compound, symmetry, case, functional, result, expt.
beryllium peroxide, "P-6m2, no. 187", -, "a learned potential, harmonic, on a structure that the potential relaxed and DFT didn't", "lowest optical phonon at Γ (negative if imaginary) by a learned potential 243 cm⁻¹; highest phonon at Γ without the LO shift by a learned potential 1147 cm⁻¹; lowest phonon among the waves that double the cell (negative if imaginary) by a learned potential -228 cm⁻¹; most imaginary phonon (negative, or 0 if there is none) by a learned potential -244 cm⁻¹; top of the phonon spectrum by a learned potential 1154 cm⁻¹", -
BaLa4Si3O13, P-3, -, r2SCAN meta-GGA, bulk modulus 121 GPa, -
CaPdO3, "Cmcm, no. 63", (131) surface plane, r²SCAN+rVV10, surface energy 1.86 J/m2, -
AlNb3O6, "P6_322, no. 182", temperature: 300, Boltzmann equation in the hybrid HSE06, "mean lattice thermal conductivity at 300 K by the Boltzmann equation in HSE06 23.08 W/(m K); lattice thermal conductivity in HSE06 at 300 K in the worst direction 12.6 W/(m K); ratio of the best direction's lattice thermal conductivity to the worst's at 300 K by the Boltzmann equation in HSE06 2.24; mean width of the phonons, as a share of their frequency, at 300 K by the Boltzmann equation in HSE06 0.74 %; share of the lattice thermal conductivity that is tunnelling between modes at 300 K by the Boltzmann equation in HSE06 1.86 %", -
kesterite Ag2CdSnSe4, -, "temperature: 300, bands: hse06, carriers: holes, doping: 19", "strained cells' levels (r²SCAN, without spin-orbit coupling)", holes' deformation potential 2.8 eV, -
BaSnP2, "I-42d, no. 122", -, HSE06+D3, net magnetic moment 0.00 μB/atom, -
HgBeTe2, "I-42d, no. 122", -, r²SCAN+rVV10, formation energy -0.30 eV/atom, -
CrSi12As6, "R-3, no. 148", (2-1-19) surface plane, r2SCAN meta-GGA, surface energy 0.53 J/m2, -
ZnAl3, Pm-3m, -, r2SCAN meta-GGA, bulk modulus 89 GPa, -
Sn3GeS4, "R3, no. 146", "gap: HSE06, wavelength: 1000, thickness: 500", "r²SCAN with independent particles and HSE06's gap, at long wavelengths", long-wave refractive index by independent particles 3.21; long-wave birefringence by independent particles 0.032, -
Cs2Te3, "Cmc2_1, no. 36", (110) surface plane, r2SCAN meta-GGA, surface energy 0.15 J/m2, -
Hg2CdZnSe4, "I-4, no. 82", -, r²SCAN+rVV10, volume 27.0 Å³/atom, -
Cu4GeO4, "I-4m2, no. 119", "temperature: 300, bands: hse06, carriers: holes, doping: 19", "AMSET without the carriers' screening of phonons (r²SCAN's bands fitted to HSE06's, with spin-orbit coupling)", Seebeck coefficient with 10¹⁹ holes per cm³ at 300 K by AMSET 351 μV/K; peak power factor with holes at 300 K by AMSET 2.6 μW/(cm K²); peak power factor with holes at 300 K by AMSET along the best axis 3.2 μW/(cm K²); ratio of the best axis's peak power factor with holes at 300 K by AMSET to the worst axis's at that doping 2.2; peak figure of merit with holes at 300 K for an assumed lattice 0.07, -
CsAuGe2Cl6, "Pa-3, no. 205", start: r²SCAN, GW (G₀W₀@r²SCAN), calculated band gap 5.38 eV, -
NbGa2Al, "I4/mmm, no. 139", -, r2SCAN meta-GGA, volume 15.5 Å³/atom, -
HgBe4TeSe3, "P3m1, no. 156", temperature: 300, r2SCAN meta-GGA, lattice thermal conductivity in its best direction at 300 K by the Boltzmann equation in r2SCAN 18.87 W/(m K); mean lattice thermal conductivity with one isotope of each element at 300 K by the Boltzmann equation in r2SCAN 16.49 W/(m K); share of the heat-carrying phonons' scattering that is by four-phonon collisions at 300 K by the Boltzmann equation in r2SCAN 11.2 %; free path beyond which half of the heat is carried at 300 K by the Boltzmann equation in r2SCAN 40.4 nm; lattice thermal conductivity along a at 300 K by the Boltzmann equation in r2SCAN 18.87 W/(m K); lattice thermal conductivity along b at 300 K by the Boltzmann equation in r2SCAN 18.87 W/(m K), -
Ca3YO4, "P-31m, no. 162", -, r2SCAN meta-GGA, density 3.59 g/cm³; energy above competing phases 127 meV/atom; cohesive energy 5.81 eV/atom, -
GeSi2N4, Fd-3m, temperature: 300, "Boltzmann equation in PET-MAD, on a structure that the potential relaxed and DFT didn't", "mean lattice thermal conductivity at 300 K by the Boltzmann equation in a learned potential 79.03 W/(m K); lattice thermal conductivity in its best direction at 300 K by the Boltzmann equation in a learned potential 79.03 W/(m K); lattice thermal conductivity in its worst direction at 300 K by the Boltzmann equation in a learned potential 79.03 W/(m K); ratio of the best direction's lattice thermal conductivity to the worst's at 300 K by the Boltzmann equation in a learned potential 1.00; mean lattice thermal conductivity with one isotope of each element at 300 K by the Boltzmann equation in a learned potential 86.13 W/(m K); mean width of the phonons, as a share of their frequency, at 300 K by the Boltzmann equation in a learned potential 0.39 %", -
Sc3NbBe4Si4, "P-3m1, no. 164", spin-orbit: if heavy, r2SCAN meta-GGA, "resistivity at 300 K of a square wire 8 nm wide in r2SCAN, with any correction for spin-orbit coupling 42.2 μΩ cm", -
sodium tantalate, "R3c, no. 161", (11-23) surface plane, r2SCAN meta-GGA, surface energy 1.34 J/m2, -
tetragonal TlInTe2, I4/mcm, -, r²SCAN+rVV10, volume 33.0 Å³/atom, volume = 32.38 Å³/atom (diffraction)
BaSr2As, "R-3m, no. 166", -, r²SCAN+rVV10, highest plasma frequency of any direction 1.31 eV, -
Sc2HfB4N, R-3m, -, r2SCAN meta-GGA, density 6.55 g/cm³; energy above competing phases 39 meV/atom; cohesive energy 6.75 eV/atom; states at Fermi level 0.21 per eV per atom, -
SrCaVMoO6, P42, -, r2SCAN meta-GGA, net magnetic moment 0.00 μB/atom, -